First-principles data

crystal	space group	case	theory	remark	result	experiment
SbVC2	-	free-standing 2D crystal	rev-vdW-DF2	doubtful	electron affinity (EA) 5.52 eV	-
tetragonal CsPbBrCl2	#123	-	GW (G0W0@LDA)	-	computed band gap 2.79 eV	CsPbBrCl2 (alloy, Pnma): band gap 2.88 eV
cubic CaCo2S4	#227	-	HSE06 hybrid DFT	-	computed minimum direct band gap 2.158 eV	-
cubic TiMo	#221	-	SevenNet-0 (machine-learned potential)	-	bulk modulus B 193 GPa	-